Calculations on indium sulfide (InS) (Pnnm) with GLLB-SC yield a theoretical band gap of 2.46 eV. Experiment gives it a band gap of 2.11 eV (orthorhombic, single crystal, 10 K, optical absorption).
With r²SCAN, we obtain for Ca$_2$V$_2$S$_3$O$_3$ (Fmm2) (remark: not the ground state; doubtful: it relaxed to a cell whose proportions differ from the given one's by over 8%) a formation energy of -2.20 eV/atom.
Calculations on Y2ReRu2 (Immm) with r2SCAN+rVV10 yield a volume of 20.0 Å³/atom.
With PET-MAD-S 1.6+D3(BJ) (machine-learned potential), we obtain for CaAgTeCl (R$\bar{3}$m) a bulk modulus of 47 GPa.
With PBEsol, we obtain for barium strontium tantalum oxide (Ba$_3$SrTa$_2$O$_9$) (P$\bar{3}$m1) a bulk modulus of 100 GPa.
With LDA, we obtain for bismuth telluride (Bi$_2$Te$_3$) (C2/m) (under an applied pressure of 2 GPa) a density of states within about 0.2 eV of the Fermi level of 0.087 states/eV per atom.
With r2SCAN+D3(BJ), we obtain for TiVIr$_6$ intermetallic (P$\bar{6}$m2) (under an applied pressure of 10 GPa) a density of states within about 0.2 eV of the Fermi level of 0.496 states/eV per atom.
Calculations on C5H5NO3S (P21/c) with rVV10 yield a theoretical band gap of 2.66 eV.